{"compound": "ordered GaP₀.₅As₀.₅", "space_group": "P4̄m2", "system": "+0.75% shear deformation between [110] and [001]", "method": "PW91", "theoretical minimum direct band gap [eV]": 0.779, "experiment": "GaP0.5As0.5 (alloy, F-43m): smallest direct gap = 2.04 eV (polycrystal, 1e+17 carriers per cm³, 300 K, electroreflectance)"}
{"compound": "2H-stannic sulfide", "space_group": "P3̄m1", "system": "+3% (0001) biaxial strain, out-of-plane dimension fixed", "method": "GW (G0W0 from PBE)", "theoretical minimum direct band gap [eV]": 1.966, "experiment": "unstrained SnS2 (CdI2 type, P-3m1): smallest direct gap = 2.88 eV (single crystal, forbidden direct transitions, optical absorption)"}
{"compound": "α-Ga2O3", "space_group": "R-3c", "system": "at 2 GPa", "method": "GGA-PBEsol", "theoretical minimum direct band gap [eV]": 3.026, "experiment": "Ga2O3 (corundum, R-3c) at ambient pressure: smallest direct gap = 5.32 eV"}
{"compound": "Mg₃PAs", "space_group": "Cmme", "system": "-3% (100) biaxial strain", "method": "HSE06@PBE", "theoretical minimum direct band gap [eV]": 1.544}
{"compound": "SnGe2Si3N8", "space_group": "Pm", "system": "+2.4% biaxial strain in the (010) plane", "method": "HSE06@PBE", "theoretical minimum direct band gap [eV]": 3.248}
{"compound": "ordered W₀.₇₅Mo₀.₂₅Te₂", "space_group": "Pmm2", "method": "HSE06@PBE", "theoretical minimum direct band gap [eV]": 1.294}
{"compound": "ordered SnS₀.₅Se₀.₅", "space_group": "Amm2", "method": "rev-vdW-DF2", "remark": "doubtful", "theoretical minimum direct band gap [eV]": 0.919}
{"compound": "MgCd₂ZnO₄", "space_group": "P3m1", "method": "GGA-PBEsol", "theoretical minimum direct band gap [eV]": 0.171}
{"compound": "RbAgGeF₆", "space_group": "P3m1", "method": "HSE06@PBE", "theoretical minimum direct band gap [eV]": 5.092}
{"compound": "KAlHf₂O₆", "space_group": "P4/mmm", "system": "at the lattice parameters of KScHf₂O₆", "method": "SCAN", "theoretical minimum direct band gap [eV]": 0.936}
{"compound": "CsAgPb₂I₆", "space_group": "P4/mmm", "method": "PBE0", "theoretical minimum direct band gap [eV]": 2.512}
{"compound": "cubic perovskite CsHgF₃", "method": "GW (G0W0 from LDA)", "theoretical minimum direct band gap [eV]": 5.029}
{"compound": "GeSb₂S₂Te₂", "space_group": "Cm", "system": "0.5 GPa", "method": "HSE", "remark": "doubtful: the gap is so narrow that the bands may be crossed or inverted", "theoretical minimum direct band gap [eV]": 0.201}
{"compound": "Sc₃InGa₂N₆", "space_group": "P3m1", "method": "HSE", "theoretical minimum direct band gap [eV]": 2.382}
{"compound": "ordered GeS₀.₅Se₀.₅", "space_group": "P2₁/m", "system": "+4.5% shear deformation between [100] and [010]", "method": "GLLB-SC", "theoretical minimum direct band gap [eV]": 1.752, "experiment": "unstrained GeS0.5Se0.5 (alloy, Pnma): smallest direct gap = 1.38 eV (polarised absorption and photoreflectance)"}
{"compound": "aluminum orthotantalate (AlTaO₄)", "space_group": "C2/m", "method": "mBJ", "theoretical minimum direct band gap [eV]": 5.662}
{"compound": "HfGe2SiO8", "space_group": "C2/m", "method": "GGA-PBE", "theoretical minimum direct band gap [eV]": 2.405}
{"compound": "CsCl-type caesium hydride", "space_group": "Pm3̄m", "method": "HSE06@PBE", "theoretical minimum direct band gap [eV]": 3.679, "experiment": "CsH (Fm-3m): band gap = 4.4 eV (at zero pressure)"}
{"compound": "PbCl2-type barium dichloride", "method": "RPBE+D3", "theoretical minimum direct band gap [eV]": 5.219}
{"compound": "AlBN₂", "space_group": "P3̄m1", "system": "1.5 GPa", "method": "HSE06@PBE", "theoretical minimum direct band gap [eV]": 3.320}
{"compound": "ZnBi₂Te₄", "system": "nanosheet", "method": "GLLB-SC", "theoretical minimum direct band gap [eV]": 1.536}
{"compound": "ordered WS₀.₅Se₁.₅", "space_group": "P6̄m2", "method": "r²SCAN", "theoretical minimum direct band gap [eV]": 1.128}
{"compound": "selenious anhydride (SeO₂)", "space_group": "Pmc2₁", "method": "GW (G0W0 from PBE)", "theoretical minimum direct band gap [eV]": 5.391}
{"compound": "beta-trisilicon tetranitride", "system": "+1% axial strain in the [0001] direction", "method": "GFN1-xTB (tight binding)", "theoretical minimum direct band gap [eV]": 5.301, "experiment": "unstrained Si3N4 (cubic spinel, Fd-3m): band gap = 4.8 eV (powder, soft X-ray absorption and emission spectroscopy)"}